Simulation summary

Crystal  Space group  Case  Theory  Remark  Result  expt.
ScGa2Al2N5  R3m  +1% biaxial strain in the (0001) plane, other dimensions held  HSE12  without LO-TO splitting  highest zone-center phonon frequency 815 cm-1  -
GaAlB₂P₄  Pm  biaxially strained by -0.8% in the (100) plane  LDA  -  energy relative to the unstrained cell 1.762 meV/atom; mean in-plane stress, positive in tension -2.307 GPa  -
KTlSr₂Br₆  R3  -  r2SCAN  without LO-TO splitting  highest zone-center phonon frequency 148 cm-1  -
Nb₄CoIr₃  I4/mmm  -  MACE-MPA-0 (machine-learned potential)  -  formation energy -0.4 eV/atom  -
CaZnPtGe₂  I-4m2  -  HSE06  -  density of states within about 0.2 eV of the Fermi level 0.293 states/eV per atom  -
GaAl2As2Sb  I-4m2  +1.5% uniaxial strain along [100]  PET-OMat-S (machine-learned potential)  -  mean lattice thermal conductivity at 300 K 25.28 W/(m K); lattice thermal conductivity across the c axis at 300 K 28.26 W/(m K); mean lattice thermal conductivity at 300 K with a single isotope of each element 25.65 W/(m K)  -
Pt₃Mg  Cmmm  -  r2SCAN  -  volume 15 Å³/atom  Pt3Mg (P4/mmm): volume = 14.00 Å³/atom (diffraction)
Pb₅S₂Se₃  R-3m  -  PBEsol  without LO-TO splitting  highest zone-center phonon frequency 223 cm-1  -
FeIn  Cmmm  -  HISS  -  density of states within about 0.4 eV of the Fermi level 0.295 states/eV per atom; spin polarisation near the Fermi level -27.30 %; largest spin moment on one atom 2.917 μB  -
Na2LiO3  Cm  -  r2SCAN  -  lattice constant a 5.971 Å; lattice constant b 10.96 Å; lattice constant c 4.939 Å; density 2.236 g/cm³; mean distance to the nearest neighbour 1.823 Å; β of the conventional cell 111.9 °  -
Sr₄ZnAl  P4/mmm  keeping the Ca₄ZnAl lattice  SCAN+rVV10  doubtful  density of states within about 0.2 eV of the Fermi level 0.527 states/eV per atom  -
Sc₂ZnO₄  R3m  -  TM  -  volume 12 Å³/atom  -
TaNbCTe₂  C2/m  -  HSE06+D3(BJ)  -  theoretical band gap 0.0 eV  -
In₄P₃As  P-43m  -  PBEsol  -  lowest optical phonon at the zone centre (negative if imaginary) 57.14 cm⁻¹; mean lattice thermal conductivity at 300 K 38.80 W/(m K); mean lattice thermal conductivity at 300 K with a single isotope of each element 38.98 W/(m K)  -
LaNiAl₂  Cmcm  -  PBEsol  -  lowest optical phonon at the zone centre (negative if imaginary) 83.37 cm⁻¹; electron-phonon coupling constant λ 0.393; electrons' mean free path at 300 K 5.982 nm  -
TiNbCo₁₀  C2/m  -  SOGGA11  doubtful: it includes the strain energy of another functional's geometry  energy of mixing from TiCo5 and NbCo5 in the Cmmm structure -2.877 meV/atom  -
Sc₂AgGa₃  Pmm2  -  r2SCAN  -  formation energy -0.6 eV/atom  -
In₄SnO₈  C2/m  [001] axis strained by -2.4%, remaining dimensions unchanged  DD-RSH-CAM  -  theoretical smallest direct gap 4.339 eV  -
TaIrAu  Imm2  -  LDA  -  density of states within about 0.2 eV of the Fermi level 0.502 states/eV per atom; mean Fermi velocity 4.691 10⁵ m/s  -
K₂N₃I  P4/mbm  -  PBEsol  -  mean electron effective mass 0.64 m_e  -
K₂CdO₂  I4/mmm  -  revTPSS  -  theoretical smallest direct gap 1.879 eV  -
TaGa  Cmmm  -  OFR2  -  mean Fermi velocity 5.691 10⁵ m/s  -
Sc₃Al₄Ge₂  P-62m  keeping the Y₃Al₄Ge₂ lattice  LDA  -  theoretical band gap 0.0 eV  -
PdPtAg₂  F222  -  optB86b-vdW  -  theoretical band gap 0.0 eV  -
CsNO₂  C2  -  PBEsol  -  mean distance from the Cs site to its 8 nearest neighbours 3.152 Å  -
Cu₂Pt₃  P-3m1  -  rSCAN  -  density of states within about 0.2 eV of the Fermi level 1.288 states/eV per atom  -
Sr₄BaTe₅  I4/mmm  -  PET-OMat-S (machine-learned potential)  -  elastic constant C44 13.71 GPa; Poisson's ratio (Hill average) 0.245; longitudinal speed of sound in a polycrystal 3.455 km/s; transverse speed of sound in a polycrystal 2.007 km/s; elastic Debye temperature 194.8 K  -
InAl₃P₃Sb  P3m1  keeping the GaAl₃P₃Sb lattice  HSE06  -  theoretical smallest direct gap 1.121 eV  -
RbCdBiF₆  P312  -  SevenNet-0 (machine-learned potential)  -  volume 22 Å³/atom  -
Sc₃P₂Se  Immm  keeping the Sc₃As₂Se lattice  r2SCAN  without LO-TO splitting  highest zone-center phonon frequency 308 cm-1  -
YCu₅As  P4/mmm  -  LDA  -  density of states within about 0.2 eV of the Fermi level 0.433 states/eV per atom  -
Sr₂PtH₄  I4/mmm  biaxially strained by +2% in the (001) plane  HSE06  -  lattice constant a 3.913 Å; lattice constant c 13.90 Å; density 5.840 g/cm³; mean distance to the nearest neighbour 2.100 Å; shortest distance from Sr to its first shell of neighbours 2.437 Å; longest distance from Sr to its first shell of neighbours 2.792 Å  -